Computed values

According to r2SCAN, tetragonal BaPbNb2O6 (P4/mmm) (ordering with P4/mmm symmetry, 33% of pairs unlike) has a mass density of 7.664 g cm⁻³ and a ⟨d_NN⟩ of 2.203 angstrom. At the LDA level, BaSrTi2O6 (P4/mmm) shows an electron effective mass of 0.55 m_0. According to PBEsol, tetragonal V2Al5 (P4/mbm) (ε_[100] = +0.5%, uniaxial) has an electronic DOS in a window of about ±0.4 eV centered on the Fermi energy of 0.603 states/eV per atom, a strain energy of 0.278 meV/atom and a σ (uniaxial, tension positive) of 1.089 GPa. According to LDA (VWN), ferroelectric orthorhombic zirconia (-3% (001) biaxial strain, out-of-plane dimension fixed) has a computed band-gap energy of 3.83 eV. Measurements on unstrained ZrO2 (P21/c) find a band gap of 5.5 eV. According to LDA, CdI2-type hafnium disulfide has a computed lowest direct band-gap energy E_dir of 1.645 eV. At the PBE+D3(BJ) level, monoclinic In2GaAlO6 (Cm) (biaxial ε_∥ = -1%, (001) plane) shows a computed band-gap energy of 1.50 eV. At the MACE-MPA-0 (machine-learned potential) level, PtNi5 (P2/m) (+1.5% uniaxial strain along [010]) shows an atomic volume of 11.9 Å³ per atom. At the HSEsol level, monoclinic Na3Cu5O4 (Cm) (-2.4% (001) biaxial strain, out-of-plane dimension fixed) shows a computed lowest direct band-gap energy E_dir of 2.303 eV. According to PBE+D3, monoclinic CsNaH2O2 (Pm) (remark: without LO-TO splitting) has a highest optical phonon frequency at Γ of 3650 cm^-1. At the PBEsol level, cubic zinc chromite (Fd-3m) (biaxial ε_∥ = +2.4%, (001) plane) (remark: not the ground state) shows a max. atomic spin moment m_s of 2.396 Bohr magnetons, a strain energy of 9.087 meV/atom and a ⟨σ_∥⟩ (tension positive) of 5.919 GPa. According to PBE, zinc blende beryllium oxide (+1.6% (111) biaxial strain, out-of-plane dimension fixed) has an ε(0) of 7.6. When unstrained BeO (P63mc) is measured, the static permittivity is 6.5 (ceramic, at 1 MHz). At the PBE level, PbGe7 (Pmm2) shows a minimum optical phonon frequency ω_min at the Γ point (imaginary modes negative) of 26.86 cm^-1. At the MACE-MPA-0 (machine-learned potential) level, cubic NiIr (Fd-3m) shows a K_0 of 290 GPa. At the PBE level, rhombohedral GaScO3 (R3c) (ε_[11-20] = +1.6%, uniaxial) shows a unit cell dimension a of 5.224 angstrom, a lattice constant c of 13.91 angstrom, a mass density of 4.875 g cm⁻³, a ⟨d_NN⟩ of 1.981 angstrom, a shortest center-to-vertex distance in the O coordination polyhedron of 1.952 angstrom and a longest O–neighbour distance in the first coordination sphere of 2.197 angstrom. At the PET-OMat-S (machine-learned potential) level, cubic Mo6CoIr (Pm-3) (biaxial ε_∥ = +0.75%, (111) plane) shows an atomic volume of 15.1 Å³ per atom. At the PBEsol level, ScAlO3 (R3) shows a unit cell dimension a of 5.152 angstrom, a lattice constant c of 13.50 angstrom, a mass density of 3.852 g cm⁻³ and a ⟨d_NN⟩ of 1.936 angstrom. As measured, ScAlO3 (perovskite, Pnma) has a density of 4.28 g/cm³. According to PBE, monoclinic ordered CGe0.5Si0.5 (C2/m) (under an applied pressure of 1.5 GPa) has an electronic DOS in a window of about ±0.2 eV centered on the Fermi energy of 0.157 states/eV per atom. At the PBEsol level, trigonal InGaAlSb3 (P3m1) (uniaxial ε_[1-100] = +2.25%, ε_⊥ = 0) shows a strain energy of 3.962 meV/atom and a σ (uniaxial, tension positive) of 1.844 GPa. At the r2SCAN level, cubic Y4PS3 (Pm-3m) shows an electronic DOS in a window of about ±0.2 eV centered on the Fermi energy of 0.350 states/eV per atom. According to MACE-MPA-0 (machine-learned potential), orthorhombic Pb2ZrSnO6 (Pmm2) (remark: without LO-TO splitting) has a highest optical phonon frequency at Γ of 662 cm^-1. At the PBEsol level, rhombohedral ordered AgBr0.5I0.5 (R3m) shows an atomic volume of 31.5 Å³ per atom. According to rev-vdW-DF2, monoclinic nickel phosphorus trisulfide (C2/m) has an E_f of -0.35 eV/atom. At the rVV10 level, trigonal Ga2CCl2 (P-3m1) (remark: without LO-TO splitting) shows a highest optical phonon frequency at Γ of 461 cm^-1. At the PBEsol level, AlNbO4 (P-4m2) (remark: doubtful: it includes the strain energy of another functional's geometry) shows an E_f of -2.72 eV/atom.